Formula, Space group, System, expt., Theory, Remark, Result
ordered In₀.₅Ga₀.₅P, P6₃mc, external pressure of 2 GPa, -, PBEsol, -, V/N 21 Å^3/atom
MgSn₅O₆, P4mm, "biaxial ε∥ = -1.5%, (001) plane", -, PBE+D3(BJ), -, E_strained − E_unstrained 4.490 meV atom⁻¹; ⟨σ∥⟩ (tension positive) -2.667 GPa
Cu₆GaSn, Pmm2, "biaxial ε∥ = +0.8%, (001) plane", -, PBE, "doubtful: the k-mesh, or the interpolation on it, may be too coarse", electronic DOS in a window of about ±0.2 eV centered on the Fermi energy 0.290 states/eV per atom
RbLaMnO₃, Imm2, external pressure of 2 GPa, -, PBE, -, calculated VBM–CBM gap 0.0 eV
Hg₂ZnS₂Se, P3m1, under uniaxial strain of -3% in the [1-100] direction, -, PET-OMat-S (machine-learned potential), -, E_strained − E_unstrained 3.474 meV atom⁻¹; uniaxial tensile stress (negative in compression) -1.380 GPa
LiFeS₂, C2/m, -, -, MS2, doubtful, electronic DOS in a window of about ±0.4 eV centered on the Fermi energy 0.553 states/eV per atom
MoCr₃O₈, P2/m, under uniaxial strain of -0.8% in the [001] direction, -, PBE, -, electronic DOS in a window of about ±0.4 eV centered on the Fermi energy 0.321 states/eV per atom; spin polarization near the Fermi level 66.06 %; highest spin moment of any atom 2.496 Bohr magnetons
GaSb, R-3m, external pressure of 2 GPa, -, LDA, -, electronic DOS in a window of about ±0.2 eV centered on the Fermi energy 0.519 states/eV per atom; Fermi-surface average of vF 12.57 10⁵ m/s
BaSrTi2O6, I4mm, +1.5% shear strain between [001] and [100], -, PBE, -, τ 0.878 GPa
rock-salt NbN, -, -, -, TPSS, without LO-TO splitting, highest phonon wavenumber at q = 0 (without LO–TO splitting) 424 cm⁻¹
Ga₅AlSb₆, Cm, "+1.8% shear, axes [010] and [100]", -, PBEsol, -, E_strained − E_unstrained 0.723 meV atom⁻¹; τ 0.447 GPa
ZrWN₂, P-6, "biaxial ε∥ = -2%, (0001) plane", -, PBE, -, V/N 12 Å^3/atom
LaTiNO₂, Pmma, -, -, PBE, -, lattice constant a 5.647 Å; b-axis length 3.861 Å; length of lattice vector c 5.714 Å; density 6.205 g/cm^3; avg. NN distance rNN 2.087 Å
MgCdZn2O4, I4/mmm, -, -, LDA, -, electron effective mass m* 0.20 m₀
L12 Fe₃Ga, -, -, -, LDA (VWN), -, net magnetization 1.7 Bohr magnetons per atom
HfZr₂VO₈, Pmm2, -, -, r2SCAN, doubtful: it includes the strain energy of another functional's geometry, formation energy -3.3 eV atom⁻¹
eta2-AlCu, -, P-1 before relaxation, volume 14.03 Å³/atom (diffraction), MACE-MPA-0 (machine-learned potential), -, V/N 14 Å^3/atom
Ni₆TaGeSi, P-6, -, -, PBEsol, -, electronic DOS in a window of about ±0.2 eV centered on the Fermi energy 0.470 states/eV per atom
YSc₄In₂N₇, R3m, -, -, PBEsol, -, calculated VBM–CBM gap 0.7 eV
ZrTi2CrC4, C2/m, -, -, PBEsol, -, min. Ti–1NN distance 2.112 Å; distance from titanium to the furthest atom in its first coordination sphere 2.213 Å
Ruddlesden–Popper Sr₃Fe₂O₅F₂, -, -, -, PBE+U, -, V/N 14 Å^3/atom
cubic SnTe, -, -, band gap 0.2 eV, r2SCAN, doubtful: the gap is so narrow that the bands may be crossed or inverted, calculated minimum vertical band gap 0.125 eV
Fe₂PtNi₅, Pmmm, -, -, EAM (force field), -, bulk modulus K 175 GPa
NbWS₃Te, P3m1, "biaxial ε∥ = -0.8%, (0001) plane", -, rev-vdW-DF2, -, electronic DOS in a window of about ±0.2 eV centered on the Fermi energy 0.470 states/eV per atom
ordered RbCl₀.₆Br₀.₄, Immm, -, -, optB88-vdW, doubtful, directional harmonic mean hole mass ⟨1/mh*⟩⁻¹ 1.918 m₀
ZrSnH₄, R-3m, -, -, MACE-MPA-0 (machine-learned potential), -, formation energy -0.2 eV atom⁻¹
TiSn3Se8, P2/m, -, -, vdW-DF2, doubtful: it relaxed to a cell whose proportions differ from the given one's by over 8%, V/N 29 Å^3/atom
A15 Cr₃Pt, Pm-3n, optimized from Pm-3n, -, r2SCAN, -, electronic DOS in a window of about ±0.2 eV centered on the Fermi energy 1.456 states/eV per atom; total energy with respect to the P63/mmc structure -4.03 meV atom⁻¹
CdPbSTe, R3m, in the unit cell of CdHgSTe, -, HSE06, -, calculated minimum vertical band gap 2.400 eV
ZrCl4, P2/c, +1.5% shear strain between [010] and [001], -, PBE+D3(BJ), -, E_strained − E_unstrained 0.194 meV atom⁻¹; τ 0.153 GPa
ordered Mg₀.₅Zn₀.₅In₂O₄, F-43m, external pressure of 9 GPa, -, PBE, -, V/N 12 Å^3/atom
ordered CdSe₀.₅Te₀.₅, P3m1, -, -, LDA, -, bulk modulus K 51 GPa